At the PBE+D3(BJ) level, ScSb3SeTe5 (Cm) shows a volume per atom of 29.2 Å³ per atom.
At the DFT (PBEsol) level, the (100) surface of IrPdGe (P4/nmm) (9.7 Å film) shows a density of states N(E) averaged over approximately E_F ± 0.2 eV of 0.620 states/eV per atom.
According to MACE-MPA-0 (machine-learned potential), In5N2P3 (R3m) has an E_f of 0.02 eV atom⁻¹.
According to DFT-LDA, P replacing Se in 2H-WSe2 (site fraction 1/16) (remark: doubtful: it includes the strain energy of another functional's geometry) has a substitution energy of 1.05 eV.
According to DFT (PBEsol), rock-salt CsCl (Fm-3m) has a calculated width of the largest electronic gap close to E_F of 4.898 eV and a calculated electronic gap between occupied and empty levels of 4.898 eV. Measurements on CsCl (Pm-3m) find a band gap of 8.3 eV.
At the PET-OMat-S (machine-learned potential) level, the Ce2NAs(11-20) surface (R-3m) (slab thickness = 5.6 Å) shows a specific surface energy of 0.85 J m⁻².
According to revPBE, the lithium aluminum gallium oxide Li3AlGa2O6 (C2/m) has a B_0 of 123 GPa.
At the HSEsol level, the GeS(11-20) surface (R3m) (slab thickness = 15.0 Å) shows an E_vac − E_CBM of 4.01 eV. When GeS (Pnma) is measured, the electron affinity is 4.11 eV (photoemission ionisation energy minus band gap).
At the optB88-vdW level, the niobium boride Nb3B2 (P4/mbm) shows a density of states N(E) averaged over approximately E_F ± 0.4 eV of 0.312 states/eV per atom.
According to DFT (PBEsol), a neutral N vacancy (next to 4 Ga and 2 Sc) in Sc3GaN4 (P4/mmm) (32-atom cell, from the pure elements) has an E_f of 1.88 eV.
According to DFT (PBEsol), Te substituting for S (next to 6 Zr) in ZrWCS (P-6m2) (1 in 8) has an a-axis lattice constant of 3.317 Å, a lattice parameter c of 11.80 Å, an average bond length at the dopant site (6 nearest neighbors) of 2.788 Å and a volume change per atom of 2.124 %.
According to DFT (PBE), the rutile SnO2(001) surface (P42/mnm) (slab thickness = 6.5 Å) has an E_vac − E_CBM of 6.18 eV. Experimentally, SnO2 (rutile, P42/mnm) has an electron affinity of 4.5 eV (approximate, from conduction band minimum versus vacuum).
According to r2SCAN meta-GGA, the C40 NbGe2(0001) surface (slab thickness = 4.5 Å) has a calculated band-gap energy of 0.00 eV. Experimentally, bulk NbGe2 (CrSi2 type, P6222) has a band gap of 0 eV (metallic, no gap).
At the DFT (PBE) level, the (010) face of iron cobalt boride FeCoB (Ima2) (slab thickness = 10.1 Å) shows an average nearest-neighbor distance ⟨d_NN⟩ of 2.045 Å, a film thickness t from the outermost nuclear positions of 9.089 Å and a min. internuclear distance of 1.808 Å.
According to r2SCAN meta-GGA, SnSiGeO6 (P1) has a calculated band-gap energy of 3.72 eV.
According to PBE+D3(BJ), a neutral missing Sn atom in alpha-SnO (P4/nmm) (32-atom supercell at -0.75% (001) epitaxial strain) has an average nearest-neighbor outward relaxation at the defect site of 0.183 Å and a maximum displacement of a host atom from its unrelaxed position of 0.183 Å.